How well do first-principles methods describe rock-salt CaS?

### Highest zone-center phonon (calculated without LO-TO splitting)
| source | value | notes |
|---|---|---|
| lab | 232 cm⁻¹ | infrared spectroscopy |
| lab | 229 cm⁻¹ | single crystal, infrared reflection |
| optB86b-vdW | 232 cm⁻¹ | calculated |
| revTPSS | 228 cm⁻¹ | calculated |
| BEEF-vdW | 206 cm⁻¹ | calculated |
| rev-vdW-DF2 | 231 cm⁻¹ | calculated |
| MS2 | 230 cm⁻¹ | calculated |
| PET-OMAD-S (machine-learned potential) | 229.2 cm⁻¹ | calculated |
| PBEsol | 230.5 cm⁻¹ | calculated |
| PET-MAD, harmonic, on a structure that the potential relaxed and DFT didn't | 226 cm⁻¹ | calculated |
| r²SCAN+rVV10 | 235 cm⁻¹ | calculated |
| HSE06 | 225 cm⁻¹ | calculated |
| r2SCAN | 228.7 cm⁻¹ | calculated |
| PBE | 215.4 cm⁻¹ | calculated |
| PBE0 | 226 cm⁻¹ | calculated |
| LDA | 242.6 cm⁻¹ | calculated |

### Density
| source | value | notes |
|---|---|---|
| lab | 2.59 g/cm³ | oldhamite, cubic |
| PBE | 2.565 g/cm³ | calculated |
| HSE06+D3 | 2.72 g/cm³ | calculated |
| LDA | 2.767 g/cm³ | calculated |
| HSE06 | 2.59 g/cm³ | calculated |
| r²SCAN+rVV10 | 2.62 g/cm³ | calculated |
| r2SCAN | 2.59 g/cm³ | calculated |
| PBEsol | 2.672 g/cm³ | calculated |
| rev-vdW-DF2 | 2.64 g/cm³ | calculated |
| HSEsol | 2.66 g/cm³ | calculated |

### Bulk modulus
| source | value | notes |
|---|---|---|
| lab | 56.7 GPa | oldhamite, isothermal, high-pressure XRD |
| lab | 64 GPa | - |
| PET-OMAD-S (machine-learned potential) | 61.61 GPa | calculated |
| vdW-DF-cx | 61.19 GPa | calculated |
| PBE | 57.18 GPa | calculated |
| r2SCAN | 61 GPa | calculated |
| optB88-vdW | 60.99 GPa | calculated |
| LDA | 67.89 GPa | calculated |
| PET-MAD-S 1.6+D3(BJ) (machine-learned potential) | 62.46 GPa | calculated |
| PBEsol | 61.65 GPa | calculated |
| MACE-MPA-0+D3(BJ) (machine-learned potential) | 60.17 GPa | calculated |
| r²SCAN+rVV10 | 63 GPa | calculated |

### LO phonon
| source | value | notes |
|---|---|---|
| lab | 342 cm⁻¹ | - |
| HSE06+D3 | 367 cm⁻¹ | calculated |
| r2SCAN | 349 cm⁻¹ | calculated |
| BLYP | 328 cm⁻¹ | calculated |
| r²SCAN0 | 358 cm⁻¹ | calculated |
| revPBE | 329 cm⁻¹ | calculated |
| r²SCAN+D4 | 354 cm⁻¹ | calculated |
| HSE06 | 349 cm⁻¹ | calculated |
| PBE0 | 351 cm⁻¹ | calculated |
| PBEsol | 344 cm⁻¹ | calculated |
| LDA | 353 cm⁻¹ | calculated |
| r²SCANh | 354 cm⁻¹ | calculated |
| PBE | 335 cm⁻¹ | calculated |
| r²SCAN+rVV10 | 355 cm⁻¹ | calculated |
| r²SCAN+D3 | 357 cm⁻¹ | calculated |

### TO phonon
| source | value | notes |
|---|---|---|
| lab | 229 cm⁻¹ | - |
| HSEsol | 235 cm⁻¹ | calculated |
| PBE+D3 | 235 cm⁻¹ | calculated |
| LDA | 242 cm⁻¹ | calculated |
| r²SCANh | 230 cm⁻¹ | calculated |
| LAK | 227 cm⁻¹ | calculated |
| BLYP | 199 cm⁻¹ | calculated |
| PBE0 | 226 cm⁻¹ | calculated |
| PBE | 215 cm⁻¹ | calculated |
| r2SCAN | 228 cm⁻¹ | calculated |
| PBEsol | 230 cm⁻¹ | calculated |
| r²SCAN+D3 | 237 cm⁻¹ | calculated |
| HSE06 | 225 cm⁻¹ | calculated |
| r²SCAN-L | 231 cm⁻¹ | calculated |
| HSE06+D3 | 249 cm⁻¹ | calculated |

### Static dielectric constant
| source | value | notes |
|---|---|---|
| lab | 9.3 | - |
| PBEsol | 11.64 | calculated |
| PBE0 | 10.7 | calculated |
| revPBE+D3 | 11 | calculated |
| HSEsol | 10.4 | calculated |
| r²SCANh | 10.5 | calculated |
| AM05 | 12.03 | calculated |
| r2SCAN | 10.8 | calculated |
| revPBE+D3(BJ) | 10.93 | calculated |
| r²SCAN+D3 | 10.5 | calculated |
| r²SCAN0 | 10 | calculated |
| LDA | 11.41 | calculated |
| HSE06 | 10.7 | calculated |
| r²SCAN+rVV10 | 10.5 | calculated |
| PBE | 12.14 | calculated |